In experiments on Ca3Al2Ge3O12 (Ia-3d), the optical gap is 6.0 eV (garnet, approximate, absorption edge near 210 nm, diffuse reflectance). With hybrid DFT (HSE06), we obtain for Ca$_{3}$Al$_{2}$Ge$_{3}$O$_{12}$ garnet a calculated energy gap of 5.68 eV.
Measurements on MgGa2Se4 (I-4) find a band gap of 2.96 eV (defect chalcopyrite-like, tetragonal, powder, 300 K, UV-Vis-NIR diffuse reflectance). Calculations on MgGa$_{2}$Se$_{4}$ (magnesium gallium selenide) in I-4 with r²SCAN+rVV10 yield a calculated energy gap of 2.50 eV.
With r²SCAN+rVV10, we obtain for ordered BeTe$_{0.75}$Se$_{0.25}$ in I-42m a calculated energy gap of 2.36 eV.
Experimentally, PbO (P4/nmm) has a band gap of 1.9 eV (litharge (α, tetragonal)). Calculations on PbO (lead monoxide) in P4/nmm with hybrid DFT (HSE06) yield a calculated energy gap of 2.23 eV.
Calculations on Tl$_{2}$SnF$_{6}$ in P-3m1 with r²SCAN+rVV10 yield a calculated energy gap of 4.62 eV.
With DFT (r2SCAN), we obtain for ZrFe$_{6}$Sn$_{6}$ in P6/mmm a calculated energy gap of 0.00 eV.
With hybrid DFT (HSE06), we obtain for MgGa2S4 in I-4 a calculated energy gap of 3.97 eV.
Calculations on Cu$_{2}$SnTe$_{2}$S in Cmc2$_{1}$ with DFT (r2SCAN) yield a calculated energy gap of 0.00 eV.
With hybrid DFT (HSE06), we obtain for LiAgO in I4/mmm a calculated energy gap of 2.39 eV.
Calculations on YSb$_{3}$Te$_{6}$ in P2$_{1}$/m with hybrid DFT (HSE06) yield a calculated energy gap of 0.70 eV.
Calculations on Al$_{2}$GeSe in I-42d with DFT (r2SCAN) yield a calculated energy gap of 1.54 eV.
In the lab, YInO3 (P63cm) shows a band gap of 3.8 eV (powder, diffuse reflectance edge). With evGW0, we obtain for YInO3 in Pm-3m a calculated energy gap of 3.52 eV.
With hybrid DFT (HSE06), we obtain for antiperovskite Ca$_{3}$BiN in Pm-3m a calculated energy gap of 1.05 eV.
Experiment gives CuAlTe2 (I-42d) a band gap of 2.06 eV. With hybrid DFT (HSE06), we obtain for chalcopyrite copper aluminum telluride a calculated energy gap of 2.20 eV.
With G0W0 with spin-orbit coupling, we obtain for Sb$_{2}$AsS$_{2}$ in C2/m a calculated energy gap of 0.62 eV.
Calculations on zinc aluminate spinel in Fd-3m with evGW0 yield a calculated energy gap of 7.59 eV.